Simulation summary

Calculations on FePO4-II (-1% equibiaxial strain in (001)) with PBE yield a net magnetic moment μ of 0.81 Bohr magnetons per atom.
Measurements on LaCrGe3 (P63/mmc) find a saturation moment per atom of 0.25 μB (hexagonal). Calculations on LaCrGe3 (P63/mmc) with PBE yield a net magnetic moment μ of 0.26 Bohr magnetons per atom.
Calculations on Mn2PBr (R3m, rhombohedral) with r2SCAN yield a net magnetic moment μ of 0.14 Bohr magnetons per atom.
As measured, unstrained GdRu2Ge2 (I4/mmm) has a saturation moment per atom of 1.4 μB (in a saturating field, 2 K, vibrating-sample magnetometry). With PBEsol, we obtain for GdRu2Ge2 (I4/mmm, tetragonal) (constrained to the GdRu2Si2 lattice) a net magnetic moment μ of 1.42 Bohr magnetons per atom.
Calculations on LiCr2InF8 (I422, tetragonal) (AFM, alternating (101) planes) with PBE yield a net magnetic moment μ of 0.00 Bohr magnetons per atom.
Calculations on CrCdTe2 (R3m, rhombohedral) (constrained to the CrMnTe2 lattice) with BLYP yield a net magnetic moment μ of 1.00 Bohr magnetons per atom.
In experiments on unstrained CoFe (Pm-3m), the saturation moment per atom is 2.5 μB (0 K). With PBE, we obtain for B2 CoFe (Pm-3m) (-3% uniaxial strain along [110], other dimensions held) a net magnetic moment μ of 2.23 Bohr magnetons per atom.
Calculations on MnZnTiO4 (Imma, orthorhombic) (+1.5% strain applied along the [001] axis) with PW91 yield a net magnetic moment μ of 0.70 Bohr magnetons per atom.
Measurements on BiFeO3 (perovskite) find a saturation moment per atom of 0.01 μB (in a saturating field, 5 K, weak ferromagnetism of canted antiferromagnet, epitaxial film, SQUID magnetometry). Calculations on tetragonal BiFeO3 with LDA yield a net magnetic moment μ of 0.00 Bohr magnetons per atom.
Calculations on VNb2TaO8 (P2/m, monoclinic) (-0.5% equibiaxial strain in (100)) with PBEsol yield a net magnetic moment μ of 0.19 Bohr magnetons per atom.
Calculations on CuSe2O5 (C2/c) (+1.5% biaxial strain in the (010) plane, other dimensions held) with r2SCAN+D3(BJ) (remark: not the ground state; doubtful) yield a net magnetic moment μ of 0.12 Bohr magnetons per atom.
When Ni3Pt (Pm-3m) is measured, the saturation moment per atom is 0.415 μB (Cu3Au type, 0 K, ordered state). Calculations on L12 Ni3Pt with r2SCAN yield a net magnetic moment μ of 0.73 Bohr magnetons per atom.
Calculations on a sheet of VOCl with PBEsol yield a net magnetic moment μ of 0.67 Bohr magnetons per atom.
Calculations on FeNiSi2O6 (C2/c, monoclinic) with PBE+U yield a net magnetic moment μ of 0.60 Bohr magnetons per atom.
Calculations on Na3Tl2CoO4 (Pmn21) with r2SCAN yield a net magnetic moment μ of 0.40 Bohr magnetons per atom.
Calculations on SrCaFe2O6 (P4/mmm) (-3% biaxial strain in the (100) plane) with PBE yield a net magnetic moment μ of 0.65 Bohr magnetons per atom.
Calculations on Fe2CoCu (P2/m, monoclinic) with PBEsol yield a net magnetic moment μ of 1.67 Bohr magnetons per atom.
With r2SCAN, we obtain for MnZn (Pm-3m, cubic) a net magnetic moment μ of 1.87 Bohr magnetons per atom.
With PBE, we obtain for WVO4 (P2/m, monoclinic) (+0.75% strain applied along the [001] axis) a net magnetic moment μ of 0.00 Bohr magnetons per atom.
With PBE, we obtain for La2RuGaO6 (P4/mmm) (at 3 GPa) a net magnetic moment μ of 0.06 Bohr magnetons per atom.
With LDA, we obtain for CoNiCu2 (Imm2) (+1.5% uniaxial strain along [001]) a net magnetic moment μ of 0.52 Bohr magnetons per atom.
Calculations on LaPrCl6 (P-6, hexagonal) (+0.8% equibiaxial strain in (0001)) with PBEsol yield a net magnetic moment μ of 0.25 Bohr magnetons per atom.
With WC, we obtain for double perovskite Ba2CaOsO6 a net magnetic moment μ of 0.18 Bohr magnetons per atom.
With LDA, we obtain for FeCoPdRh (Pmmm, orthorhombic) a net magnetic moment μ of 1.29 Bohr magnetons per atom.